r²SCAN gives CoBaC2O6 (R-3m) (opposite spins on successive (0001) layers) a volume of 12 Å³/atom.
GGA-PBEsol predicts that InPt4Mn3 (I4/mmm) (remark: not the ground state) has a volume of 15 Å³/atom.
PET-OMat-S (machine-learned potential) gives B7NSb6 (I-4m2) a volume of 16 Å³/atom.
SevenNet-l3i5 (machine-learned potential) gives AuAlF6 (R-3) a volume of 13 Å³/atom.
r²SCAN+D3(BJ) predicts that NbTaS2Te2 (P3m1) has a volume of 23 Å³/atom.
GGA-PBEsol predicts that Al4Cu2Rh (Cmmm) has a volume of 14 Å³/atom.
SevenNet-0 (machine-learned potential) predicts that WRuO4 (I4_1md) has a volume of 12 Å³/atom.
GGA-PBEsol predicts that GaCu2AuSc4 (R-3m) has a volume of 18 Å³/atom.
r²SCAN+D3(BJ) gives Zr3S4Te2 (P3m1) (under 4.5 GPa) a volume of 23 Å³/atom.
GGA-PBEsol predicts that ZrAg2Cs2Se4 (C2) has a volume of 31 Å³/atom.
CHGNet 0.3.0 (machine-learned potential) gives Ruddlesden–Popper V2Sr3O7 (under 4.5 GPa) a volume of 13 Å³/atom.
rigid-ion Morse (force field) gives LiZnFeO3 (C2) a volume of 9 Å³/atom.
r²SCAN predicts that MoNb2Se8 (C2/m) has a volume of 30 Å³/atom.
r²SCAN predicts that Cd3ZnTe4 (C2/m) has a volume of 28 Å³/atom.
r²SCAN predicts that Hf2SnBa3O9 (P4/mmm) (under 1.5 GPa) has a volume of 14 Å³/atom.
GGA-PBEsol predicts that AgNiCo3Nb (R3m) (under 2 GPa) has a volume of 12 Å³/atom.
PET-OMat-S (machine-learned potential) predicts that Hf2Cu2SnSiAs2 (P-4m2) has a volume of 17 Å³/atom.
MACE-MPA-0 (machine-learned potential) predicts that In5Ga3As8 (C2/m) has a volume of 22 Å³/atom.
GGA-PBEsol predicts that BiRuBa2O6 (Fm-3m) (remark: not the ground state) has a volume of 15 Å³/atom. When BiRuBa2O6 (Cmcm) is measured, the volume is 15.85 Å³/atom (293 K, diffraction).
GGA-PBEsol gives Mn4V3Si (R-3m) (ε_[1-100] = +2%, uniaxial) a volume of 11 Å³/atom.
PET-OMat-S (machine-learned potential) gives Rh2MnGa (Fm-3m) a volume of 14 Å³/atom.
r²SCAN+D3(BJ) predicts that YLuCl2Br4 (C2) has a volume of 33 Å³/atom.
r²SCAN+D4 predicts that C4H7BrINTe2 (Cc) has a volume of 16 Å³/atom.
HSE06 gives gamma-TeO2 (P2_12_12_1) (ε_[001] = +2%, uniaxial) a volume of 17 Å³/atom. Measurements on unstrained TeO2 (P212121) find a volume of 15.23 Å³/atom (diffraction).